compound; space group; method; remark; result; measured
Ba6PoO8; Fm-3m; r2SCAN; -; calculated least direct gap with spin-orbit coupling 2.84 eV; -
monoclinic Na₅CoO₂(CO₃); P2; r2SCAN+U shifted to the HSE06 gap; -; "onset of direct absorption at 1 per μm 2.88 eV; calculated onset above band gap 0.14 eV; onset of direct absorption at 10 per μm 3.10 eV; direct absorption at 589 nm 0.00 per μm; efficiency of an ideal solar cell 0.5 μm thick by direct absorption 5.5 %"; -
FeSn2; I4/mcm; r2SCAN; metallic, and in good metals electrons carry most of the heat; "electronic thermal conductivity by Wiedemann Franz at 300 K (PBEsol) 21 W/(m K); bulk over shear modulus 1.33; longitudinal sound speed 4.40 km/s; transverse sound speed 2.69 km/s; mean sound speed 2.97 km/s; Debye temperature 330 K; minimum lattice thermal conductivity 0.76 W/(m K)"; -
Mg2VO3; P-3m1; GW (G0W0@r2SCAN); -; "calculated least direct gap 3.18 eV; calculated band gap with spin-orbit coupling 2.92 eV; quasiparticle weight at valence top 0.71; quasiparticle weight at conduction bottom 0.82"; -
rhombohedral Mg₂Zn₃Si; R-3m; r2SCAN; -; energy of formation -0.01 eV per atom; -
tetragonal TiRu₅Ga₄; P4/mmm; r2SCAN; -; "electrons per atom (filled shells, Ga 4p) 2.0; band centre from the Fermi level (filled shells, Ga 4p) -3.87 eV"; -
tetragonal FeCu₄Zn₅; P4/mmm; r2SCAN; -; "interband ε2 (0.5 eV) 75; interband ε2 (0.75 eV) 29; interband ε2 (1 eV) 15; interband ε2 (1.25 eV) 11; interband ε2 (1.5 eV) 11; interband ε2 (2 eV) 11"; -
La2ScRhO6; P21/c; r2SCAN + SOC; -; "valence spin splitting 0.00 meV; valence spin splitting coefficient α 0.00 eV Å; conduction spin splitting 0.00 meV; conduction spin splitting coefficient α 0.00 eV Å"; -
orthorhombic YCo₂AlC; Cmcm; r2SCAN; -; band centre from the Fermi level (filled shells, C 2p) -3.99 eV; -
monoclinic CsPu₂F₈; C2/m; r2SCAN+U; -; "sizes of spin moments (with spin-orbit coupling, Pu) 3.86 μB; net spin moment (with spin-orbit coupling) 8.68 μB per formula unit"; -
UCm2N4; Pbam; r2SCAN shifted to the HSE06 gap; -; "refractive index at long wavelengths 2.90; electronic permittivity 8.39; refractive index at 589 nm 3.14; birefringence at long wavelengths 0.064; birefringence at 589 nm 0.071; onset of direct absorption at 1 per μm 2.77 eV"; -
Fe2CoInN; P4/mmm; r2SCAN; -; "field gradient Vzz (In) -0.58 ×10²¹ V/m²; field gradient's asymmetry (In) 0.00; quadrupole coupling size (In) 10.8 MHz; highest NQR line (In) 1.79 MHz; field gradient Vzz (N) 1.27 ×10²¹ V/m²; field gradient's asymmetry (N) 0.00"; -
monoclinic LiTl₂PaS₄; P2/m; r2SCAN+rVV10; -; "electrons per atom (filled shells, S 3p) 4.5; band centre from the valence band top (filled shells, S 3p) -2.11 eV"; -
orthorhombic CaPd₂Ge; Cmcm; r2SCAN; -; "interband ε2 (3 eV) 7.1; interband ε2 (5 eV) 4.1"; -
K5Pa3Te8; R-3m; r2SCAN+rVV10; -; "nearest neighbours (Pa–Te) 3.12 Å; nearest neighbours (K–Te) 3.33 Å"; -
rhombohedral Y₃Rh₄Zn; R-3m; r2SCAN; -; bulk modulus 125 GPa; -
orthorhombic LaCu₆; -; r2SCAN; -; "plasma frequency 3.30 eV; rms Fermi velocity 3.73 ×10⁵ m/s; resistivity times mean free path 18.6 ×10⁻¹⁶ Ω m²; lowest plasma frequency 3.06 eV; highest plasma frequency 3.66 eV; resistivity times mean free path along best axis 15.5 ×10⁻¹⁶ Ω m²"; -
monoclinic ZnGa₂Al₄; P2₁/m; r2SCAN; -; "unscreened plasma energy of free electrons 9.27 eV; least unscreened plasma energy over polarisations 8.73 eV; lowest plasmon 14.65 eV; plasmonic quality −ε1/ε2 at 633 nm 2.7; sunlight absorbed by an opaque piece 9 %; daylight through a 10 nm film 10 %"; -
tetragonal Nb₂RuB₂; P4/mnc; r2SCAN; -; "plasma frequency 3.03 eV; rms Fermi velocity 2.86 ×10⁵ m/s; resistivity times mean free path 16.6 ×10⁻¹⁶ Ω m²; lowest plasma frequency 3.02 eV; highest plasma frequency 3.06 eV; resistivity times mean free path along best axis 16.4 ×10⁻¹⁶ Ω m²"; -
rhombohedral YScSe₂; R3m; r2SCAN; -; "unscreened plasma energy of free electrons 1.70 eV; least unscreened plasma energy over polarisations 1.47 eV; lowest plasmon 17.49 eV; plasmonic quality −ε1/ε2 at 633 nm 0.81; sunlight absorbed by an opaque piece 47 %; daylight through a 10 nm film 58 %"; -
FeCr2O4; Cmcm; r2SCAN+U; -; bulk modulus 210 GPa; FeCr2O4 (normal spinel, Fd-3m): bulk modulus = 184.8 GPa (literature compression study)
orthorhombic Mn₂Si; Pnma; r2SCAN; -; "magnetisation 1.72 T; spin polarisation at Fermi level -35 %"; -
monoclinic Pd(SO₄)₂; C2/m; r2SCAN+rVV10; -; "gap slope with pressure 7.5 meV/GPa; calculated gap slope with log volume -0.12 eV; calculated least direct gap slope with log volume 0.56 eV; hydrostatic bulk modulus 16.5 GPa"; -
Zr2Se; P63/mmc; r2SCAN; -; "reflectance (450 nm) 43 %; reflectance (550 nm) 49 %; reflectance (633 nm) 49 %; reflectance (650 nm) 49 %"; -